| Crystal | Symmetry | System | Functional | Remark | Result | measured |
|---|---|---|---|---|---|---|
| GeSc2Se4 | - | sheet, biaxial in-plane strain ε = -0.75% | vdW-DF-C09 | doubtful | electron affinity χ 4.99 eV | - |
| Ga2Al2As3Bi | Pm | -0.5% uniaxial strain parallel to [100] | RPBE | - | E_strain 0.173 meV per atom; uniaxial stress σ (positive in tension) -0.411 GPa | - |
| BaCaTi2O6 | I-42m | +3.6% biaxial strain in the (100) plane | PET-MAD-S 1.6 (machine-learned potential) | - | E_strain 33.22 meV per atom; direction-averaged in-plane stress σ_ip (positive for tension) 11.55 GPa | - |
| PbZrO3 | P4mm | -1.5% biaxial strain in the (100) plane | PBE | - | c-axis lattice parameter 4.254 angstrom; D_calc 7.838 g/cc; mean nearest-neighbor separation 2.146 angstrom; minimum first-shell coordination distance d_min of Pb 2.568 angstrom; longest Pb bond length in the first coordination shell 2.588 angstrom; strain perpendicular to the (100) plane 1.032 % | unstrained PbZrO3 (Pbam): density 8.3 g/cm³ |
| ordered Cd0.75Hg0.25S | P3m1 | constrained to the Cd3HgSe4 lattice | PET-OMAD-S (machine-learned potential) | - | lowest Γ-point phonon frequency excluding acoustic modes (imaginary reported as negative) 28.78 cm^-1 | - |
| MoVS4 | - | sheet, +1.6% in-plane uniaxial strain perpendicular to the shortest lattice vector | revPBE | - | workfunction 5.85 eV | - |
| cubic HfO2 | Fm-3m | - | r²SCAN | - | hole eff. mass (directional harmonic avg.) 0.710 mₑ | - |
| PrAu2Al2 | P4/nmm | - | PBEsol | - | magnetic moment per atom 0.46 μB per atom | - |
| BiSeCl | Pnma | - | HSE06@PBE | - | calculated E_g^dir 2.263 eV | - |
| Li4V5Cr3O16 | Cm | - | PBE+U | - | formation energy -2.46 eV atom⁻¹ | - |
| ordered Sn0.5Ge0.5Se | Pmc21 | +1% uniaxial strain parallel to [100] | LDA | - | hole eff. mass (directional harmonic avg.) 0.333 mₑ | - |
| MoNb2CN2 | P3m1 | - | PET-OMAD-S (machine-learned potential) | - | lowest Γ-point phonon frequency excluding acoustic modes (imaginary reported as negative) 84.36 cm^-1 | - |
| La3AgSiS7 | P63 | - | PBE | - | lattice constant a 10.49 angstrom; c-axis lattice parameter 5.835 angstrom; D_calc 4.641 g/cc; mean nearest-neighbor separation 2.440 angstrom; minimum first-shell coordination distance d_min of La 2.926 angstrom; longest La bond length in the first coordination shell 3.734 angstrom | a = 10.421, c = 5.785 Å (293 K, diffraction) |
| SrZrTe6 | - | sheet, biaxial in-plane strain ε = +3.6% | PBEsol | - | density of electronic states g(E) within roughly 0.2 eV on either side of the Fermi level 0.485 states/eV per atom; mean normal membrane stress (tension positive) 5.510 N/m | - |
| breithauptite (NiSb) | P63/mmc | - | LDA | - | density of electronic states g(E) within roughly 0.2 eV on either side of the Fermi level 0.479 states/eV per atom; average electron speed at the Fermi level 6.421 10⁵ m/s | - |
| Al6N5P | P-6m2 | - | PBE+D3 | - | calculated band gap 1.25 eV | - |
| Sn6O5Se | Amm2 | - | rev-vdW-DF2 | - | formation energy -1.08 eV atom⁻¹ | - |
| Bi2Te3 | - | sheet, biaxial in-plane strain ε = +2.25% | r²SCAN | - | electron affinity χ 4.73 eV | - |
| diamond cubic Sn | - | (001) plane strained biaxially by +1.5%, remaining dimensions unchanged | PET-OMat-S (machine-learned potential) | - | E_strain 3.326 meV per atom; direction-averaged in-plane stress σ_ip (positive for tension) 0.939 GPa | - |
| HfSi | Cmmm | constrained to the TiSi lattice | PBE | - | mean nearest-neighbor separation 2.641 angstrom; mean bond length between the Hf site and its 12 nearest neighbours 2.749 angstrom | - |
| NbWS2Se2 | P3m1 | +3% (0001) biaxial strain | GFN1-xTB (tight binding) | - | density of electronic states g(E) within roughly 0.2 eV on either side of the Fermi level 0.814 states/eV per atom; E_strain 16.26 meV per atom; direction-averaged in-plane stress σ_ip (positive for tension) 4.583 GPa | - |
| SrSnHfTiO6 | F-43m | - | PBE | - | formation energy -2.77 eV atom⁻¹ | - |
| Pt3TeS2Se3 | - | sheet, biaxial in-plane strain ε = +1% | rSCAN | - | ionization potential (IP) 5.98 eV | - |
| LaRu2Ge2 | I4/mmm | - | PW91 | - | density of electronic states g(E) within roughly 0.2 eV on either side of the Fermi level 0.455 states/eV per atom | - |